monoclinic bismuth orthoborate in No. 14 / derived from a search for surface states (r2SCAN) / share of the crystal's semilocal gap that the face keeps 100 %
orthorhombic BaTe$_3$Zr in No. 62, (101) facet / r2SCAN+rVV10 / ionization energy 4.78 eV
tetragonal Ag$_{16}$B$_{15}$GaSe$_{32}$ in No. 82, (100) facet / r2SCAN (remark: perhaps lowered by a distortion) / surface energy 0.51 J/m²
C40 NbSi2 in P6222 / r2SCAN / bulk modulus 184 GPa; vs measured: bulk modulus 191.5 GPa (single crystal, resonant ultrasound spectroscopy)
orthorhombic MgS$_4$Y$_2$ in No. 62 / r2SCAN / formation energy -2.18 eV per atom
LaMg3 in Fm-3m / r2SCAN / shear modulus 29 GPa / Young's modulus 70 GPa
hexagonal Al$_5$Co$_2$ in No. 194, temperature: 1600 / PET-MAD / difference between the largest and the smallest expansion along the cell's axes, from 300 K to 1600 K, in dynamics under a universal potential 1.7 10⁻⁶/K
LaNd2Co in Pnma, (010) surface / RPBE / adsorption energy of O by RPBE -2.72 eV
monoclinic Cd$_{16}$MgS$_8$Se$_{16}$Zn$_7$ in No. 6 / HSEsol / formation energy -0.81 eV per atom
triclinic Ba$_3$O$_4$P$_2$Se$_4$ in No. 2 / r2SCAN / electronic permittivity by r2SCAN 4.38
LaRu3B2 in P6/mmm / PBEsol / volume 13.3 Å³ per atom; vs measured: volume 13.63 Å³/atom (diffraction)
orthorhombic BaCdS$_2$ in No. 62, neutral S-site vacancy (VS), S-rich limit / r2SCAN+rVV10 / formation energy 3.01 eV
rhombohedral CaN$_2$Nb in No. 166 / r2SCAN / calculated band gap 0.00 eV
hexagonal Pd$_3$SrZn$_2$ in No. 191, (20$\bar{2}$1) facet / r2SCAN / surface energy 1.19 J/m²
monoclinic N$_2$SSe$_2$Y$_4$ in No. 12 / r2SCAN / bulk modulus 77 GPa
thortveitite-type Mg2As2O7 in C2/m, (110) surface / r2SCAN / surface energy 0.61 J/m²
monoclinic N$_4$ScZr$_5$ in No. 12 / PBEsol / bulk modulus 179 GPa
B2 AlPd, H in an interstitial position (H$_{i}$) / r2SCAN / binding energy of one added H atom -1.15 eV / volume that one added H atom takes up 3.9 Å³ / change of the cell's net moment with one H atom added 0.00 μB
monoclinic CCo$_2$Ge$_2$La$_2$ in No. 12 / r2SCAN / formation energy -0.57 eV per atom
rhombohedral HgIn$_4$P$_4$S in No. 160, neutral S-site vacancy (VS) / r2SCAN+rVV10 / change of the net moment by a vacancy 0.00 μB
NiAs-type BaO in P63/mmc / HSE06 (on a learned potential's structures, which DFT didn't relax again where its forces were small, with any size correction from that potential's own relaxations, and in HSE06's lattice) (remark: here with no correction for the supercell's size) / migration barrier for O by vacancies along the easiest path, by HSE06 0.19 eV
monoclinic Ba$_{15}$F$_{24}$O$_4$Zn in No. 8, (201) facet / r2SCAN / surface energy 0.37 J/m²
Ta2NbTe6 in C2/m / r2SCAN+D4 / formation energy -0.48 eV per atom
tetragonal As$_3$In$_4$S in No. 121 / r2SCAN+rVV10 / magnetic moment 0.00 μB per atom
rhombohedral Gd$_2$LaNi$_9$ in No. 166, (02$\bar{2}$1) facet / r2SCAN / surface energy 1.70 J/m²
monoclinic C$_4$Nb$_2$Ti$_3$ in No. 12, (201) facet / r2SCAN / surface energy 2.55 J/m²
triclinic MgO$_{16}$SrZr$_7$ in No. 1 / LDA / volume 12.1 Å³ per atom
orthorhombic ordered CdTe$_{0.75}$Se$_{0.25}$ in No. 25 / DD-r2SCANH with spin-orbit coupling / calculated band gap 1.46 eV
RbBiZnTe3 in Cmcm / HSE06 / calculated band gap 0.92 eV
tetragonal GeMnZn in No. 129 / r2SCAN / bulk modulus 71 GPa
rhombohedral Ga$_2$Sb$_2$Sr in No. 166 / r2SCAN / formation energy -0.59 eV per atom
rhombohedral Ga$_4$HgSb$_4$Te in No. 160 / HSE06 / formation energy -0.25 eV per atom